Simulation summary

| crystal | symmetry | expt. | method | result |
|---|---|---|---|---|
| trirutile MgTa2O6 | - | volume = 11.38 Å³/atom (diffraction) | SevenNet-l3i5 (machine-learned potential) | volume 11.8 Å^3/atom |
| HfGeO4 | P-4m2 | - | PBE | average electron effective mass 0.24 m₀ |